compound & symmetry & case & method & remark & result & measured \\
\hline
Zn6Ag5Au (0 1 0) & Cmmm & 6.6 Å slab & r²SCAN & - & mean nearest-neighbour distance 2.710 Å; film thickness measured between the outermost atomic centers 4.686 Å; closest atom–atom distance 2.674 Å & - \\
CrTa2 (0 0 1) & I4/mmm & 14.5 Å slab & GGA-PBEsol & - & density of states N(E) averaged over approximately E_F ± 0.2 eV 0.911 states/eV per atom & - \\
NbIr & P4/mmm & Lu substituting for Nb, 12.5% Lu & r²SCAN & - & density of states N(E) averaged over approximately E_F ± 0.4 eV 0.718 states/eV per atom & - \\
InMg3Sr8Ba4 & I4mm & - & HSE & - & theoretical bandgap energy 0.00 eV & - \\
Sn3CdMg2O6 & Cm & neutral magnesium monovacancy (site 2 of 2), pure-element reservoirs, 48-atom supercell & rev-vdW-DF2 & doubtful: it includes the strain energy of another functional's geometry & ΔE_f 6.91 eV & - \\
MoNb2Te6 & C2/m & nanosheet, layer count 1 & GAM & - & density of states N(E) averaged over approximately E_F ± 0.2 eV 0.383 states/eV per atom & - \\
Hf3Rh2CuGaAl2 & Amm2 & (010) surface, 18.5 Å film & BEEF-vdW & doubtful: it includes the strain energy of another functional's geometry & surface energy per unit area 2.21 J/m² & - \\
Zn5PdMg2 & I4/mmm & neutral magnesium monovacancy, pure-element reservoirs, 32-atom supercell & GGA-PBEsol & - & ΔE_f 1.00 eV & - \\
Bi2Se2Te & R3m & nanosheet, 3 layers thick & rVV10 & doubtful & valence band maximum below the vacuum level 4.89 eV & - \\
CoRh2W & - & thin (100)-oriented layer, approximately 8 Å in thickness, {0001}-oriented with respect to the parent hexagonal axes & rev-vdW-DF2 & - & work function φ 5.47 eV & - \\
SiBiTe3 & R-3 & nanosheet, 3 layers thick & sX-LDA & - & valence band maximum below the vacuum level 5.48 eV & - \\
MgCdPt3Si & R3m & - & r²SCAN & - & mean atomic volume 16.3 Å³ per atom & - \\
PtRhMg6 & C2/m & - & HSE & - & density of states N(E) averaged over approximately E_F ± 0.4 eV 0.273 states/eV per atom & - \\
beta-As2Te3 & - & - & r²SCAN+D3(BJ) & doubtful: the k-mesh, or the interpolation on it, may be too coarse & length of lattice vector c 30.14 Å & a = 4.047, c = 29.492 Å (300 K, powder diffraction) \\
phi-In2Ag & I4/mcm & substitutional tantalum impurity at the indium site, substituted fraction x = 1/16 & r²SCAN+SOC & doubtful: it includes the strain energy of another functional's geometry & ΔE_sub 2.19 eV & - \\
Pd2SrBaP2 (11-20) & P-3m1 & 6.2 Å slab & r²SCAN+SOC & - & surface energy per unit area 0.99 J/m² & - \\
CdSr2Ge2OS6 & P-42_1m & - & GGA-PBEsol & - & CBM effective mass 0.25 m₀ & - \\
MoNbS2Se2 & P-1 & neutral niobium monovacancy, 24-atom supercell & HSE & doubtful: the average over energy may be far from the value at the Fermi level itself, and can even change the other way & density of states N(E) averaged over approximately E_F ± 0.4 eV 0.293 states/eV per atom & - \\
InAu3Mg4 & R-3m & - & HSE & - & density of states N(E) averaged over approximately E_F ± 0.2 eV 0.238 states/eV per atom & - \\
CuGaAl & P4/nmm & (100) surface, 4.1 Å film & DFT-LDA & doubtful & density of states N(E) averaged over approximately E_F ± 0.2 eV 0.387 states/eV per atom & - \\
Ni2Co3Ru2 & R3m & - & BEEF-vdW & - & net spin moment 0.82 μB/atom & - \\
AlZnY2 & P4/mmm & neutral yttrium monovacancy, 32-atom supercell & SOGGA & - & density of states N(E) averaged over approximately E_F ± 0.4 eV 0.725 states/eV per atom & - \\
B6As5Sb & Pm & neutral As vacancy (site 1 of 5), 48-atom cell & r²SCAN & - & average outward displacement of the defect's nearest neighbors 0.163 Å; maximum displacement of a host atom from its unrelaxed position 0.246 Å & - \\
Ru5CuAl6 & C2/m & Si substituting for Al (next to 6 Al, 2 Cu and 6 Ru), 1 in 12 & HSE & - & density of states N(E) averaged over approximately E_F ± 0.4 eV 0.237 states/eV per atom & - \\